Computed values

1. Pb3SrO4 (space group Cmmm): MACE-MPA-0 (machine-learned potential) formation energy -1.53 eV/atom
2. half-Heusler ZrNiGe, Sb-on-Ge substitution, site fraction 1/8: r²SCAN-L (remark: doubtful: it includes the strain energy of another functional's geometry) energy of substitution 0.38 eV
3. La4Ti3O12 (space group R-3), Y-on-La substitution (6-fold site), site fraction 1/12: PBEsol calculated widest gap in the density of states around EF 2.983 eV, calculated energy gap between occupied and unoccupied states 2.983 eV; vs observed: undoped La4Ti3O12 (R-3): band gap 3.95 eV (powder, diffuse reflectance onset)
4. gamma-nickel(II) orthosilicate: PBEsol+U calculated widest gap in the density of states around EF 3.407 eV, calculated energy gap between occupied and unoccupied states 3.407 eV